Simulation summary

At the r²SCAN+rVV10 level, Cs2H4AsPO8 (Pm) shows a volume of 14.3 Å³ per atom.
As measured, CaCN2 (R-3m) has a volume of 14.54 Å³/atom (diffraction). At the MACE-MPA-0 (machine-learned potential) level, calcium cyanamide (C2/m) shows a volume of 15.1 Å³ per atom.
In the lab, MoNi3 (Pmmn) shows a volume of 11.90 Å³/atom (diffraction). According to LDA, MoNi3 (Pmmn) has a volume of 11.1 Å³ per atom.
According to GGA-PBE, CrPtTe2 (P-3m1) has a volume of 22.7 Å³ per atom.
At the GGA-PBEsol level, AlB2N3 (P3m1) shows a volume of 7.4 Å³ per atom.
According to GGA-PBE, CaPbB4C4 (I422) has a volume of 11.7 Å³ per atom.
According to SevenNet-l3i5 (machine-learned potential), MgZnCl4 (Pc) has a volume of 31.5 Å³ per atom.
In experiments on NbSi2 (P6222), the volume is 14.60 Å³/atom (diffraction). At the GGA-PBEsol level, C11b niobium disilicide shows a volume of 14.5 Å³ per atom.